DFT results

Cd2PI (space group No. 122)
functional: HSE06
calculated bandgap: 2.02 eV

Sn2TaO4Cl (space group No. 123)
functional: r2SCAN
calculated bandgap: 0.43 eV

Tl3PaS4 (space group No. 217)
functional: HSE06
calculated bandgap: 1.58 eV

RbVB2O6 (space group Pmn21)
functional: HSE06
calculated bandgap: 3.92 eV

Heusler ScNi2Sn
functional: r2SCAN
calculated bandgap: 0.00 eV

UO2(SO4) (uranyl sulfate) (space group No. 2)
functional: HSE06
calculated bandgap: 4.36 eV

orthorhombic calcium titanate
functional: r2SCAN+rVV10
calculated bandgap: 2.84 eV
experiment: band gap 3.4 eV (n-type)

TlCuThSe3 (space group No. 63)
functional: HSE06
calculated bandgap: 2.26 eV

BaYI5 (space group P21/m)
functional: r2SCAN+rVV10
calculated bandgap: 2.52 eV

NaMg4V3O12 (space group No. 122)
functional: HSE06
calculated bandgap: 4.96 eV

Ba3Se4I2 (space group No. 15)
functional: r2SCAN+rVV10
calculated bandgap: 1.91 eV

PbMgTeO6 (space group No. 149)
functional: r2SCAN
calculated bandgap: 0.55 eV

Li2PbCl6 (space group No. 162)
functional: HSE06
calculated bandgap: 1.84 eV

orthorhombic tin monosulfide (space group No. 62)
functional: HSE06
calculated bandgap: 1.36 eV
experiment: band gap 1.01 eV (powder, diffuse reflectance spectroscopy)

CaYOF3 (space group P4/nmm)
functional: DD-RSH-CAM with spin-orbit coupling
calculated bandgap: 8.78 eV

Sr3Sn2O7 (space group No. 139)
functional: r2SCAN
calculated bandgap: 2.96 eV

V12B16H (space group No. 35)
functional: r2SCAN
calculated bandgap: 0.00 eV

Li2CdCl4 (space group No. 74)
functional: DD-RSH-CAM with spin-orbit coupling
calculated bandgap: 7.18 eV

ordered Hf0.5Zr0.5TeO4 (space group No. 30)
functional: HSE06
calculated bandgap: 4.12 eV

CaThSi3 (space group No. 65)
functional: r2SCAN+rVV10
calculated bandgap: 0.00 eV

Cs2TeI4 (space group No. 123)
functional: HSE06
calculated bandgap: 1.95 eV

Na2ThP2 (space group No. 164)
functional: r2SCAN+rVV10
calculated bandgap: 1.70 eV

CaLu2Se4 (space group R-3m)
functional: HSE06+D3
calculated bandgap: 2.33 eV

NaLaO2 (sodium lanthanum oxide) (space group No. 166)
functional: r2SCAN
calculated bandgap: 4.68 eV